Ru(0001) [P6$_3$/mmc]/FePt(101) [P4/mmm] by r2SCAN+rVV10 → work of separation 4.90 J m-2, shortest nearest-neighbour distance across the interface 2.65 Å, ΔΦ (Ru relative to FePt) 0.342 eV
MnGa(001) [P4/mmm]/NiAl(110) [Pm$\bar{3}$m] by r2SCAN+rVV10 → work of separation 3.32 J m-2, shortest nearest-neighbour distance across the interface 2.41 Å
Ba3Lu4O9 (R32) by r²SCAN → average volume per atom 16.2 A^3/atom [measured: Ba3Lu4O9 (R3): volume = 16.24 Å³/atom (diffraction)]
BeS(110) [F$\bar{4}$3m]/CdSe(11$\bar{2}$0) [P6$_3$mc] by r2SCAN+rVV10 → work of separation 0.240 J m-2, shortest nearest-neighbour distance across the interface 2.29 Å, potential step due to the interface dipole 0.363 eV
InAs(100) [F$\bar{4}$3m]/MoO$_3$(100) [Pnma] by r2SCAN+rVV10 → work of separation 0.323 J m-2, shortest nearest-neighbour distance across the interface 2.39 Å, potential step due to the interface dipole -1.85 eV
BaO$_2$(110) [I4/mmm]/SrMg$_2$N$_2$(10$\bar{1}$1) [P$\bar{3}$m1] by r2SCAN+rVV10 → work of separation 0.611 J m-2, shortest nearest-neighbour distance across the interface 2.13 Å, potential step due to the interface dipole -1.02 eV
Mg(10$\bar{1}$0) [P6$_3$/mmc] on a MgO(100) [Fm$\bar{3}$m] substrate by r2SCAN+rVV10 with HSE06 band edges (remark: this method failed a lab check: a barrier's change between two metals on one substrate) → Schottky barrier to the conduction band 2.45 eV, Schottky barrier to the valence band 4.24 eV
R-3m RbYS2(0001) on F-43m GaAs(111)B by r2SCAN+rVV10 with HSE06 band edges → band offset VBM(RbYS$_2$) − VBM(GaAs) -2.28 eV, band offset CBM(RbYS$_2$) − CBM(GaAs) -0.363 eV
Ca$_3$SnO(110) [Pm$\bar{3}$m]/SiO$_2$(10$\bar{1}$1) [P3$_2$21], fit 2 by r2SCAN+rVV10 → shortest nearest-neighbour distance across the interface 2.20 Å
Zn$_{0.8125}$Cd$_{0.1875}$Se$_{0.8125}$Te$_{0.1875}$/MgSe grown on InP(001) by HSE06+SOC → band offset CBM(MgSe) − CBM(Zn$_{0.8125}$Cd$_{0.1875}$Se$_{0.8125}$Te$_{0.1875}$) 0.579 eV, band offset VBM(Zn$_{0.8125}$Cd$_{0.1875}$Se$_{0.8125}$Te$_{0.1875}$) − VBM(MgSe) 1.17 eV, calculated band gap E$_g$ of Zn$_{0.8125}$Cd$_{0.1875}$Se$_{0.8125}$Te$_{0.1875}$ 1.78 eV, calculated band gap E$_g$ of MgSe 3.52 eV
SrZrO$_3$/BiScO$_3$ grown on LaInO$_3$(001) by a dielectric-dependent hybrid+SOC (remark: this method failed a lab check: barrier for electrons) → band offset CBM(BiScO$_3$) − CBM(SrZrO$_3$) -1.42 eV
P42/mnm CoGa3(001) on F-43m CdS(110) by r2SCAN+rVV10 (remark: this method failed a lab check: work of separation) → work of separation 1.21 J m-2
Sr$_3$BiN(110) [Pm$\bar{3}$m] covered by Mg$_3$P$_2$O$_8$(011) [P2$_1$/c] by r2SCAN+rVV10 with HSE06 band edges → band offset VBM(Mg$_3$P$_2$O$_8$) − VBM(Sr$_3$BiN) -6.06 eV, band offset CBM(Mg$_3$P$_2$O$_8$) − CBM(Sr$_3$BiN) 0.457 eV
ErAs(100) [Fm$\bar{3}$m]/GeSe(001) [Pnma] by r2SCAN+rVV10 (remark: this method failed a lab check: work of separation) → work of separation 0.434 J m-2
TiO$_2$(101) [P4$_2$/mnm] covered by YFeO$_3$(110) [Pnma] by r2SCAN+rVV10 with HSE06 band edges → band offset VBM(YFeO$_3$) − VBM(TiO$_2$) -0.741 eV, band offset CBM(YFeO$_3$) − CBM(TiO$_2$) -0.485 eV
P-31m CaSb2O6(10-12) on P42/nmc ZrO2(001) by r2SCAN+rVV10 with HSE06 band edges → band offset VBM(CaSb$_2$O$_6$) − VBM(ZrO$_2$) 0.376 eV, band offset CBM(CaSb$_2$O$_6$) − CBM(ZrO$_2$) -0.512 eV
TbTe(100) [Fm$\bar{3}$m]/PbTiO$_3$(100) [Pm$\bar{3}$m] by r2SCAN+rVV10 → shortest nearest-neighbour distance across the interface 2.26 Å, potential step due to the interface dipole -0.361 eV
K$_2$MgH$_4$(001) [I4/mmm]/BaSnO$_3$(110) [Pm$\bar{3}$m], fit 2 by r2SCAN+rVV10 → work of separation 0.427 J m-2, shortest nearest-neighbour distance across the interface 2.53 Å, potential step due to the interface dipole -1.04 eV
cubic Zr$_2$IrZn (Fm$\bar{3}$m) by r²SCAN → average volume per atom 18.1 A^3/atom
Pm-3m LaPd3(110) on P4/nmm LiOH(001) by r2SCAN+rVV10 (remark: this method failed a lab check: work of separation) → work of separation 0.671 J m-2
P4/nmm CaHI(001) on Pm-3m SrTiO3(100) by r2SCAN+rVV10 → work of separation 0.398 J m-2, shortest nearest-neighbour distance across the interface 3.18 Å, potential step due to the interface dipole -0.821 eV
YPt$_3$(100) [Pm$\bar{3}$m] on a BaZrO$_3$(100) [Pm$\bar{3}$m] substrate by r2SCAN+rVV10 with HSE06 band edges (remark: this method failed a lab check: a barrier's change between two metals on one substrate) → Schottky barrier to the conduction band 1.17 eV, Schottky barrier to the valence band 3.51 eV
TiRu(111) [Pm$\bar{3}$m]/CdS(0001)A [P6$_3$mc], fit 3 by r2SCAN+rVV10 (remark: this method failed a lab check: work of separation) → work of separation 2.50 J m-2
Pnnm RuSb2(110) on P-4m2 AlInP2(112) [zincblende (110)] by r2SCAN+rVV10 with HSE06 band edges → band offset VBM(RuSb$_2$) − VBM(AlInP$_2$) 0.354 eV, band offset CBM(RuSb$_2$) − CBM(AlInP$_2$) -1.31 eV